Within MACE-MPA-0 (machine-learned potential), Sr4InSi3 (Pmm2, No. 25) is found to have a lowest optical-branch frequency at the BZ center (negative for an imaginary mode) of 45.32 cm⁻¹.
Within HSE06 hybrid DFT, hexagonal TaSi2 (+2% uniaxial strain along [11-20], other dimensions held) is found to have a calculated energy band gap of 0.0 eV. When unstrained TaSi2 (P6222) is measured, the band gap is 0 eV (a metal, no gap).
Within DFT (PBEsol), Ba2Ca2Hg2AsPBi2 (Cm) is found to have a calculated energy band gap of 0.0 eV.
Y4Ag2ZnGa (R-3m, No. 166) was studied in DFT (PBEsol), where its lowest optical-branch frequency at the BZ center (negative for an imaginary mode) equals 55.18 cm⁻¹.
Mn2Rh3As (P-3m1, No. 164) (on the lattice of Mn2Rh3Sb) was studied in DFT (PBEsol), where its average nearest-neighbor distance equals 2.645 angstrom and its mean distance d_avg of the 8 nearest atoms from the As site equals 2.655 angstrom.
Rh4Co5Ni (P-6m2, No. 187) (+1% uniaxial strain along [11-20]) was studied in BEEF-vdW, where its calculated energy band gap equals 0.0 eV.
Cd3SbBr3 (Pm-3m, No. 221) was studied in r2SCAN meta-GGA, where its bulk modulus K equals 46 GPa.
Within B1WC, InVO4 (I41/a, No. 88) is found to have a calculated direct band gap of 3.193 eV.
Within RS-DDH, C14H14N4O6 (P-1, No. 2) (+2.4% uniaxial strain along [010]) is found to have a calculated energy band gap of 5.2 eV.
Within DFT (PBEsol), Co4FePtNi12 (P-1, No. 2) (+1% uniaxial strain along [100]) is found to have a maximum distance from Ni to its first-shell neighbors of 2.556 angstrom and a mean transverse strain ε_trans of -0.277 %.
TaC (P-62m) (-3% biaxial strain in the (10-10) plane, other dimensions held) was studied in r2SCAN meta-GGA, where its DOS near E_F (about ±0.2 eV) equals 0.579 states/eV per atom, its E(ε) − E(0) equals 47.08 meV atom⁻¹ and its average in-plane stress (σ_xx + σ_yy)/2 (tensile > 0) equals -21.92 GPa.
Nb4Mo2Si3Ge (Immm, No. 71) was studied in DFT (PBEsol), where its volume equals 15 Å^3/atom.
Ta3PdNi2 (P4/mmm, No. 123) was studied in DFT (PBEsol) (remark: without LO-TO splitting), where its highest optical phonon frequency at Γ equals 232 cm⁻¹.
Within r2SCAN meta-GGA, MoRu4Co3 (Cmm2) (at 3 GPa) is found to have a volume of 13 Å^3/atom.
Within PET-OMat-S (machine-learned potential), CaNiSn (P4/nmm, No. 129) (+2% uniaxial strain along [001]) is found to have a volume of 23 Å^3/atom.
Li2MoF6 (P312, No. 149) (-0.5% biaxial strain in the (0001) plane) was studied in r2SCAN meta-GGA, where its volume equals 11 Å^3/atom. When unstrained Li2MoF6 (P42/mnm) is measured, the volume is 11.21 Å³/atom (diffraction).
Within HSE12s, Au3CuS2 (I41/amd) is found to have a calculated energy band gap of 1.1 eV.
Co5Ir (P4/mmm) was studied in r2SCAN meta-GGA, where its calculated energy band gap equals 0.0 eV.
Within r2SCAN meta-GGA, La3Cu3Sb4 (I-43d, No. 220) (+1.5% biaxial strain in the (110) plane) is found to have a strong-absorption onset (α = 10 μm⁻¹) of 1.276 eV, a reflectance (589 nm) of 50.16 %, a refractive index at 589 nm of 4.339, an absorption index k at 589 nm of 2.513, a refractive index at 193 nm of 1.227 and an absorption index k at 193 nm of 2.109.
Hf2ReRh (P4/mmm, No. 123) was studied in DFT (PBEsol) (remark: without LO-TO splitting), where its highest optical phonon frequency at Γ equals 194 cm⁻¹.
Within DFT (PBEsol), WCo2 (Fd-3m, No. 227) is found to have a bulk modulus K of 319 GPa.
Within LDA+SOC, WMo (Cmme, No. 67) is found to have a calculated energy band gap of 0.0 eV.
Within r2SCAN+D3(BJ), V2TiReS8 (Pmm2) (Pmm2 order with 57% unlike pairs) is found to have a volume of 18 Å^3/atom.
PbIn2SnO6 (R-3, No. 148) was studied in r2SCAN meta-GGA, where its bulk modulus K equals 99 GPa.
La3In2Ga (P-3m1, No. 164) was studied in MACE-MPA-0 (machine-learned potential), where its lowest optical-branch frequency at the BZ center (negative for an imaginary mode) equals 52.54 cm⁻¹.
TeSe3O (P1, No. 1) (+4.5% uniaxial strain along [010]) was studied in DFT (PBEsol), where its unit-cell edge length a equals 4.031 angstrom, its unit-cell edge length b equals 6.516 angstrom, its c-axis lattice parameter equals 9.688 angstrom, its theoretical density equals 5.121 g/cm³, its average nearest-neighbor distance equals 2.245 angstrom and its shortest bond length from O to its first coordination sphere equals 1.987 angstrom.
Within r2SCAN meta-GGA, Ag9Cu3Sn4 (Pm, No. 6) (-3% biaxial strain in the (010) plane) is found to have a DOS near E_F (about ±0.4 eV) of 0.244 states/eV per atom and an average in-plane stress (σ_xx + σ_yy)/2 (tensile > 0) of -4.513 GPa.
Within HSE06+D3(BJ), C10H12Cl2AgN4O2 (P-1) (at 6 GPa) is found to have a volume of 8 Å^3/atom.
CrB-type MnB (+1.6% biaxial strain in the (010) plane, other dimensions held) was studied in r2SCAN meta-GGA, where its net spin moment equals 1.0 μB/atom. Experimentally, unstrained MnB (Cmcm) has a saturation moment per atom of 0.77 μB (10 K, vibrating-sample magnetometry).
TaSn3S8 (P-3m1, No. 164) (-0.5% biaxial strain in the (0001) plane) was studied in r2SCAN+D3(BJ), where its unit-cell edge length a equals 3.569 angstrom, its c-axis lattice parameter equals 23.81 angstrom, its theoretical density equals 5.018 g/cm³, its average nearest-neighbor distance equals 2.535 angstrom, its shortest bond length from Ta to its first coordination sphere equals 2.507 angstrom and its maximum distance from Ta to its first-shell neighbors equals 2.507 angstrom.
Pb2SnHgS4 (P2/m, No. 10) was studied in DFT-LDA, where its DOS near E_F (about ±0.2 eV) equals 0.110 states/eV per atom.
Within r2SCAN+SOC, Ca2RhO4 (I4/mmm, No. 139) is found to have a DOS near E_F (about ±0.2 eV) of 0.288 states/eV per atom, a largest atomic spin magnetic moment of 0.639 Bohr magnetons and a largest absolute orbital contribution to an atom's magnetic moment of 0.042 Bohr magnetons.